First-principles data

| Formula | Space group | Case | Method | Volume [A^3/atom] | measured |
|---|---|---|---|---|---|
| PdAgSb4 | P4/mmm | - | TM | 24.4 | - |
| Ga4NPAs2 | No. 121 | - | DFT (PBEsol) | 18.7 | - |
| Y2Ga3 | No. 63 | - | HISS | 22.1 | - |
| Zr3Si5C6Ge2 | No. 156 | - | r2SCAN+rVV10 | 14.2 | - |
| Mg2SSe | No. 156 | - | DFT (PBEsol) | 24.3 | - |
| Y2Ga2Ge2N | No. 139 | at p = 2.5 GPa | PET-OMat-S (machine-learned potential) | 18.4 | - |
| HfNbInC | P-3m1 | - | r2SCAN meta-GGA | 16.7 | - |
| Ba2MgN6C6O6 | No. 148 | - | HSE06 hybrid DFT | 11.5 | volume 11.37 Å³/atom (153 K, diffraction) |